{"compound": "copper chromium diselenide", "space_group": "R3m, No. 160", "system": "external pressure of 10 GPa", "method": "v2-sregTM", "net moment [μB/atom]": 0.7}
{"compound": "BePb₄SSe₄", "space_group": "R3m, No. 160", "method": "optB86b-vdW", "remark": "doubtful: it includes the strain energy of another functional's geometry", "energy of formation [eV/atom]": -0.4}
{"compound": "Al₂Si₂S₃O₃", "space_group": "P1, No. 1", "method": "r2SCAN", "static permittivity": 10}
{"compound": "InGa₂AlN₂As₂", "space_group": "Pm, No. 6", "system": "fixed InGa₂AlN₂P₂ cell", "method": "r²SCAN+SOC", "density of states within about 0.2 eV of the Fermi level [states/eV per atom]": 0.098}
{"compound": "Ca₃Cd₂Cu₂As₄", "space_group": "P3̄m1, No. 164", "system": "(112̄0) in-plane biaxial strain of -2.25%, no out-of-plane cell relaxation", "method": "r2SCAN", "mean distance to the nearest neighbour [Å]": 2.645, "shortest distance from Cd to its first shell of neighbours [Å]": 2.624, "longest distance from Cd to its first shell of neighbours [Å]": 3.076}
{"compound": "NaCrTiS₄", "space_group": "Cm, No. 8", "system": "external pressure of 2.5 GPa", "method": "r2SCAN", "remark": "without LO-TO splitting", "top optical phonon [cm-1]": 401}
{"compound": "LaIr3Pt2", "space_group": "P6/mmm", "method": "TM", "energy of formation [eV/atom]": -0.4}
{"compound": "Cu2ZnPbS4", "space_group": "I-42m", "method": "SevenNet-0 (machine-learned potential)", "volume [Å³/atom]": 21}
{"compound": "Mg₄RhCd", "space_group": "P4/mmm, No. 123", "method": "HSE06", "density of states within about 0.2 eV of the Fermi level [states/eV per atom]": 0.263}
{"compound": "Pd₅Zn", "space_group": "Cmmm, No. 65", "method": "HSE06", "energy of formation [eV/atom]": -0.3}
{"compound": "MgZn₂O₃", "space_group": "P3̄m1, No. 164", "method": "SevenNet-l3i5 (machine-learned potential)", "energy relative to the Imm2 structure [meV/atom]": 61.37}
{"compound": "Mg₂Cd₃S₅", "space_group": "R3m, No. 160", "system": "ε_biax = +1.5% in the (0001) plane", "method": "PET-OMAD-S (machine-learned potential)", "volume [Å³/atom]": 24}
{"compound": "Zr₂As₂O", "space_group": "C2/m, No. 12", "method": "PBEsol", "remark": "without LO-TO splitting", "top optical phonon [cm-1]": 586}
{"compound": "Nb₄AuC₂S", "space_group": "P6̄m2, No. 187", "method": "BLYP", "remark": "doubtful: it includes the strain energy of another functional's geometry", "energy of formation [eV/atom]": -0.7}
{"compound": "HfVCS", "space_group": "P6̄m2, No. 187", "method": "PET-MAD-S 1.6 (machine-learned potential)", "lowest optical phonon at the zone centre (negative if imaginary) [cm⁻¹]": 83.62}
{"compound": "Ge₅SSe₂Te₂", "space_group": "R3m, No. 160", "system": "ε_biax = -1% in the (0001) plane", "method": "PET-OMat-S (machine-learned potential)", "lowest optical phonon at the zone centre (negative if imaginary) [cm⁻¹]": 34.62}
{"compound": "Be₂PdO₄", "space_group": "Cmmm, No. 65", "method": "LDA", "calculated smallest direct gap [eV]": 1.756}
{"compound": "BaSrO₂", "space_group": "Pbcm, No. 57", "system": "2/2 superlattice", "method": "PBEsol", "volume [Å³/atom]": 18}
{"compound": "GaAlNAs", "space_group": "P222₁, No. 17", "system": "ε_biax = +2% in the (010) plane", "method": "r2SCAN", "lattice constant a [Å]": 5.130, "lattice constant b [Å]": 4.932, "lattice constant c [Å]": 5.166, "density [g/cm³]": 4.717, "mean distance to the nearest neighbour [Å]": 2.112, "shortest distance from Ga to its first shell of neighbours [Å]": 2.122}
{"compound": "CsCdTlCl₆", "space_group": "P312, No. 149", "system": "ε_biax = +1.5% in the (0001) plane", "method": "r²SCAN+rVV10", "volume [Å³/atom]": 34}
{"compound": "CdPbBi₂", "space_group": "I4̄2d, No. 122", "method": "LDA", "energy of formation [eV/atom]": 0.2}
{"compound": "InBiO2", "space_group": "P63/mmc", "method": "BEEF-vdW", "remark": "without LO-TO splitting", "top optical phonon [cm-1]": 483}
{"compound": "Au₂Al₂Se₃Te", "space_group": "C2, No. 5", "system": "external pressure of 6 GPa", "method": "PBEsol", "remark": "without LO-TO splitting", "top optical phonon [cm-1]": 385}
{"compound": "Ta2TiC3", "space_group": "I4/mmm", "method": "LDA", "remark": "doubtful: it includes the strain energy of another functional's geometry", "energy of formation [eV/atom]": -0.8}
{"compound": "Ti₂TaCd", "space_group": "Fm3̄m, No. 225", "method": "MACE-MPA-0 (machine-learned potential)", "energy of formation [eV/atom]": 0.1}
{"compound": "YTlTe₂", "space_group": "C2/m, No. 12", "method": "PBEsol", "shear modulus (Hill average) [GPa]": 21.67, "Young's modulus (Hill average) [GPa]": 54.10, "Poisson's ratio (Hill average)": 0.248, "longitudinal speed of sound in a polycrystal [km/s]": 3.060, "transverse speed of sound in a polycrystal [km/s]": 1.771, "elastic Debye temperature [K]": 182.5}
{"compound": "BeCd₃Se₂Te₂", "space_group": "Pmm2, No. 25", "system": "fixed BeHg₃Se₂Te₂ cell", "method": "HSE12s", "calculated smallest direct gap [eV]": 1.529}
{"compound": "WCo₃", "space_group": "I4/mmm, No. 139", "method": "PBEsol", "volume [Å³/atom]": 11, "experiment": "WCo3 (P63/mmc): volume = 11.69 Å³/atom (diffraction)"}
{"compound": "Zn₆SSe₂Te₃", "space_group": "P3m1, No. 156", "method": "PBEsol+U", "calculated band gap [eV]": 0.7}
{"compound": "BaPb₂SrO₄", "space_group": "P4/mmm, No. 123", "method": "HSE03", "volume [Å³/atom]": 18}
{"compound": "Au₂AgCd", "space_group": "P4/mmm, No. 123", "method": "PBEsol", "volume [Å³/atom]": 17}
{"compound": "TlHGeF6", "space_group": "P1", "method": "PBEsol", "static permittivity": 9}